{"compound": "Lu2O", "space_group": "P-3m1", "method": "SevenNet-l3i5 (machine-learned potential)", "lowest optical phonon frequency at Γ (imaginary shown as negative) [cm^-1]": 62.37}
{"compound": "CaZnAsH", "space_group": "R-3m", "method": "MACE-MPA-0 (machine-learned potential)", "lowest optical phonon frequency at Γ (imaginary shown as negative) [cm^-1]": 75.19}
{"compound": "YZrFeGe2", "space_group": "C2/m", "method": "MACE-MPA-0 (machine-learned potential)", "lowest optical phonon frequency at Γ (imaginary shown as negative) [cm^-1]": 85.36}
{"compound": "CuInSn", "space_group": "R-3m", "method": "PET-OMat-S (machine-learned potential)", "lowest optical phonon frequency at Γ (imaginary shown as negative) [cm^-1]": 51.32}
{"compound": "Ba2Si3O8", "space_group": "P21", "system": "+1.5% biaxial strain in the (001) plane", "measured": "unstrained Ba2Si3O8 (P21/c): refractive index = 1.645 (powder, at 589 nm, greatest principal value, immersion)", "method": "r2SCAN meta-GGA", "lowest optical phonon frequency at Γ (imaginary shown as negative) [cm^-1]": 44.70, "mean electronic dielectric constant ε_∞": 2.661, "polarization-averaged long-wavelength refractive index": 1.631}
{"compound": "SnZrS2Se2", "system": "freestanding sheet", "method": "DFT (PBEsol)", "lowest optical phonon frequency at Γ (imaginary shown as negative) [cm^-1]": 21.64}
{"compound": "Co2NiGa", "space_group": "P4/mmm", "method": "GAM", "lowest optical phonon frequency at Γ (imaginary shown as negative) [cm^-1]": 185.5}
{"compound": "Co2AgCu2", "space_group": "I4mm", "method": "PET-OMat-S (machine-learned potential)", "lowest optical phonon frequency at Γ (imaginary shown as negative) [cm^-1]": 87.53}
{"compound": "ordered Zn0.75Hg0.25Se", "space_group": "Pmm2", "method": "Stillinger-Weber (force field)", "lowest optical phonon frequency at Γ (imaginary shown as negative) [cm^-1]": 57.08}
{"compound": "LaAlCl6", "space_group": "C2", "method": "PET-OMAD-S+D3(BJ) (machine-learned potential)", "lowest optical phonon frequency at Γ (imaginary shown as negative) [cm^-1]": -39.37}
{"compound": "Ba4PtLi", "space_group": "C2/m", "method": "DFT (PBEsol)", "lowest optical phonon frequency at Γ (imaginary shown as negative) [cm^-1]": 28.85}
{"compound": "C12H12S4", "space_group": "P21/c", "system": "P = 3 GPa", "method": "MACE-MPA-0+D3(BJ) (machine-learned potential)", "lowest optical phonon frequency at Γ (imaginary shown as negative) [cm^-1]": 24.48}
{"compound": "C15H7Cl2N4O2", "space_group": "P21/c", "system": "at 0.5 GPa", "method": "r2SCAN+D3(BJ)", "lowest optical phonon frequency at Γ (imaginary shown as negative) [cm^-1]": 25.94}
{"compound": "In2Ga2BSb5", "space_group": "R3m", "method": "PET-OMAD-S (machine-learned potential)", "lowest optical phonon frequency at Γ (imaginary shown as negative) [cm^-1]": 25.72}
{"compound": "A15 V3Ge", "method": "DFT-LDA", "lowest optical phonon frequency at Γ (imaginary shown as negative) [cm^-1]": 115.7}
{"compound": "Ta2GaC", "space_group": "R-3m", "method": "PET-MAD-S 1.6 (machine-learned potential)", "lowest optical phonon frequency at Γ (imaginary shown as negative) [cm^-1]": 97.20}
{"compound": "HfTa6P4", "space_group": "P-6m2", "method": "MACE-MPA-0 (machine-learned potential)", "lowest optical phonon frequency at Γ (imaginary shown as negative) [cm^-1]": 54.04}
{"compound": "PtMoSe4", "space_group": "C2/m", "method": "GFN1-xTB (tight binding)", "remark": "doubtful: it relaxed to a cell whose proportions differ from the given one's by over 8%", "lowest optical phonon frequency at Γ (imaginary shown as negative) [cm^-1]": -103.2}
{"compound": "ordered GeS0.2Te0.8", "space_group": "C2/m", "method": "PET-MAD-S 1.6 (machine-learned potential)", "lowest optical phonon frequency at Γ (imaginary shown as negative) [cm^-1]": -126.7}
{"compound": "C9H11NO3", "space_group": "P1", "system": "P = 1 GPa", "method": "PET-MAD-S 1.6+D3(BJ) (machine-learned potential)", "lowest optical phonon frequency at Γ (imaginary shown as negative) [cm^-1]": 95.30}
{"compound": "CdHgSeTe", "space_group": "Pmm2", "method": "PET-OMat-S (machine-learned potential)", "lowest optical phonon frequency at Γ (imaginary shown as negative) [cm^-1]": 23.50}
{"compound": "K2CuAuF6", "space_group": "I4/mmm", "method": "PET-MAD-S 1.6 (machine-learned potential)", "lowest optical phonon frequency at Γ (imaginary shown as negative) [cm^-1]": -61.07}
{"compound": "InGa3Al2N6", "space_group": "C222", "system": "ε_biax = -1% in the (001) plane", "method": "DFT (PBEsol)", "lowest optical phonon frequency at Γ (imaginary shown as negative) [cm^-1]": 145.7, "mean electronic dielectric constant ε_∞": 5.766, "polarization-averaged long-wavelength refractive index": 2.401}
{"compound": "bismuth selenoiodide", "space_group": "P21/m", "method": "SevenNet-0+D3(BJ) (machine-learned potential)", "remark": "doubtful: it relaxed to a cell whose proportions differ from the given one's by over 8%", "lowest optical phonon frequency at Γ (imaginary shown as negative) [cm^-1]": 29.91}